Calculated properties

H2In2O2SSe (Pm)
functional: DD-RSH-CAM
theoretical smallest direct gap: 2.619 eV

BeZnS2 (Pmc21)
functional: HSE06
theoretical smallest direct gap: 4.482 eV
hole mass (harmonic mean over directions): 0.581 m_e

CaGe2S3SrTe (Pm)
functional: HSE06
theoretical smallest direct gap: 1.671 eV

AgAlS2 (P3m1), under biaxial strain of +0.5% in the (10-10) plane
functional: B1WC
theoretical smallest direct gap: 2.825 eV
experiment: unstrained AgAlS2 (I-42d): band gap 3.13 eV (single crystal, room-temperature gap)

I6MgSr2 (C2/m)
functional: rVV10
theoretical smallest direct gap: 2.845 eV

CsNa3Rb2Sb2 (R-3m)
functional: PBEsol+D3(BJ)
theoretical smallest direct gap: 0.541 eV

tetragonal O2Zr, under biaxial strain of -2% in the (100) plane
functional: DD-r²SCANH
theoretical smallest direct gap: 6.198 eV
experiment: O2Zr (tetragonal, P42/nmc): smallest direct gap 5.87 eV (film, nanostructure, 5 nm layers in Al2O3 nanolaminate, Al2O3 absorption subtracted, optical transmission and reflection)

AlCu2GaS3Se (P1)
functional: PBEsol0+SOC
theoretical smallest direct gap: 3.107 eV

AgTl2GaF6 (P-3m1)
functional: HSE06
theoretical smallest direct gap: 5.093 eV

K3NaO10Se4 (Pm)
functional: HSE06
theoretical smallest direct gap: 2.950 eV

Ge5S2Se3 (I4/mmm)
functional: HSE06
theoretical smallest direct gap: 0.264 eV

InO2SY (P4mm)
functional: DD-RSH-CAM
theoretical smallest direct gap: 3.917 eV

HgTe (F-43m), at 2 GPa
functional: r²SCANh
theoretical smallest direct gap: 0.200 eV
experiment: HgTe (zincblende, F-43m) at ambient pressure: band gap 0.0 eV (298 K, zero-gap, direct)

Ge2N2O (Cmc21), +2% uniaxial strain along [010]
functional: r2SCAN
theoretical smallest direct gap: 3.450 eV

GeHfO8Sn2 (P2/m)
functional: DD-r²SCANH
theoretical smallest direct gap: 4.395 eV

FrI4Rb3 (Cmmm), keeping the FrK3I4 lattice
functional: DD-RSH-CAM
theoretical smallest direct gap: 6.464 eV

ordered Mg0.8Zn0.2O (R-3m), at a pressure of 12 GPa
functional: BLYP
theoretical smallest direct gap: 4.181 eV

SZn (P3m1)
functional: HSE06
theoretical smallest direct gap: 3.324 eV
experiment: SZn (zincblende, F-43m): band gap 3.66 eV (300 K, direct)

Ag2S3Sc2Se (C2)
functional: WC
theoretical smallest direct gap: 1.988 eV

YTlSe2 (P63/mmc), +2% biaxial strain in the (0001) plane, other dimensions held
functional: DD-PBE0
theoretical smallest direct gap: 2.742 eV

Cs2Te4TiZn (I-42m)
functional: HSE06
theoretical smallest direct gap: 2.228 eV

CaC2-III (C2/m)
functional: optB88-vdW
theoretical smallest direct gap: 2.691 eV

AsLi2PZn2 (Cm), +2.4% [100] uniaxial strain, lateral dimensions fixed
functional: r²SCANh
theoretical smallest direct gap: 1.826 eV

wurtzite ZnTe (P63mc)
functional: HSE06
theoretical smallest direct gap: 2.192 eV
experiment: ZnTe (P63mc): band gap 2.3 eV (nanostructure, micro-photoluminescence of single nanowires at room temperature)